First-principles data

tetragonal Al4NP3 [#115]; r²SCAN; CBM effective mass: 0.28 m_0
orthorhombic CaAuAgSiGe [#20]; r²SCAN; density ρ: 7.560 g/cm³; nearest-neighbor distance averaged over all atoms: 2.609 Å; unit-cell parameter a: 6.117 Å; lattice parameter b: 10.49 Å; c-axis length: 6.101 Å; mean separation ⟨d⟩ between germanium and its 5 closest neighbors: 2.592 Å
D03 Fe3Ge; optB88-vdW; net spin moment: 1.29 μB/atom [experiment: saturation moment per atom 1.323 μB (saturation magnetisation)]
KRb2TeF [P4/mmm]; HSE06+BSE; refractive index at 589 nm including excitonic effects: 2.283